DFT results

crystal, symmetry, system, method, cell volume per atom [Å^3/atom], lab value
trigonal MnFeW2P4, P-3m1, 1 + 1 superlattice, PBEsol, 13.0, -
tetragonal Zr2Fe, I4/mmm, -, LDA, 16.9, Zr2Fe (I4/mcm): volume = 19.01 Å³/atom (diffraction)
hexagonal NiMoAs2, P6_3/mmc, -, MACE-MPA-0 (machine-learned potential), 15.5, -
tetragonal MnFe2Si, P4/mmm, -, WC, 11.1, MnFe2Si (Fm-3m): volume = 10.92 Å³/atom (diffraction)